{"compound": "ordered CaAuAs₀.₂₅P₀.₇₅", "space_group": "Imm2", "method": "GGA-PBEsol", "volume per atom [Å³/atom]": 21}
{"compound": "Cd₂MgSe₃", "space_group": "P-3m1", "method": "WC", "volume per atom [Å³/atom]": 22}
{"compound": "GaLa₂Si₃", "space_group": "C2", "method": "GGA-PBEsol", "volume per atom [Å³/atom]": 21}
{"compound": "RuSSb", "space_group": "P2₁/c", "method": "GGA-PBEsol", "volume per atom [Å³/atom]": 18}
{"compound": "ordered Cs₁.₅Li₁.₅P", "space_group": "R-3m", "method": "BLYP", "volume per atom [Å³/atom]": 35}
{"compound": "PtTe", "space_group": "R-3m", "system": "uniaxial strain ε = -2.4% along [1-100]", "method": "rVV10", "volume per atom [Å³/atom]": 24, "lab value": "unstrained PtTe (R-3m): volume 22.65 Å³/atom (diffraction)"}
{"compound": "Ba2AuP", "space_group": "R3m", "method": "GGA-PBEsol", "volume per atom [Å³/atom]": 35}
{"compound": "Ga5N2P2As", "space_group": "Imm2", "method": "r²SCAN", "volume per atom [Å³/atom]": 17}
{"compound": "ordered BaTe₀.₇₅Se₀.₂₅", "space_group": "Pm-3m", "method": "PET-MAD-S 1.6+D3(BJ) (machine-learned potential)", "volume per atom [Å³/atom]": 41}
{"compound": "Ta3NbCr2", "space_group": "P4/mmm", "method": "HSE06", "volume per atom [Å³/atom]": 16}
{"compound": "RbAlBiH", "space_group": "P3m1", "method": "r²SCAN", "volume per atom [Å³/atom]": 28}
{"compound": "Pb₅SrTe₆", "space_group": "C2/m", "system": "+3% equibiaxial strain in (010)", "method": "r²SCAN", "volume per atom [Å³/atom]": 37}
{"compound": "GaAl2N2P", "space_group": "Cm", "system": "+2.4% biaxial strain in the (100) plane", "method": "GGA-PBEsol", "volume per atom [Å³/atom]": 14}
{"compound": "L12 MnNi₃", "space_group": "Pm-3m", "system": "uniaxial strain ε = +2% along [110]", "method": "HSE06", "volume per atom [Å³/atom]": 12, "lab value": "unstrained MnNi3 (Pm-3m): volume 11.60 Å³/atom (diffraction)"}
{"compound": "BaCu2GeS4", "space_group": "P3121", "system": "at 3 GPa", "method": "r2SCAN+D3(BJ)-ATM", "volume per atom [Å³/atom]": 20, "lab value": "BaCu2GeS4 (P31) at ambient pressure: volume 21.65 Å³/atom (diffraction)"}
{"compound": "LiInTe2", "space_group": "P-3m1", "system": "at 4 GPa", "method": "r²SCAN", "volume per atom [Å³/atom]": 25}
{"compound": "Ag₂GeHgSe₂Te₂", "space_group": "Fmm2", "system": "uniaxial strain ε = -1.5% along [100]", "method": "PET-MAD-S 1.6 (machine-learned potential)", "volume per atom [Å³/atom]": 29}
{"compound": "MgHgTe2", "space_group": "Pmn21", "method": "LDA", "volume per atom [Å³/atom]": 33}
{"compound": "CaCoRuSi₂", "space_group": "I-4m2", "method": "HSE06", "volume per atom [Å³/atom]": 16}
{"compound": "Sc₂Se₅Sn₂", "space_group": "P-3m1", "method": "LDA", "volume per atom [Å³/atom]": 24}
{"compound": "ordered In₀.₇₅Al₀.₂₅P₀.₇₅As₀.₂₅", "space_group": "Amm2", "method": "MACE-MPA-0 (machine-learned potential)", "volume per atom [Å³/atom]": 26}
{"compound": "Al₂Co₇", "space_group": "P-3m1", "method": "PET-OMat-S (machine-learned potential)", "volume per atom [Å³/atom]": 11}
{"compound": "stannite-type Cu₂HgSe₄Sn", "method": "GGA-PBEsol", "volume per atom [Å³/atom]": 24, "lab value": "volume 24.25 Å³/atom (diffraction)"}
{"compound": "Ba2OsBiO6", "space_group": "R-3", "system": "at 6 GPa", "method": "mBEEF", "remark": "not the ground state", "volume per atom [Å³/atom]": 15}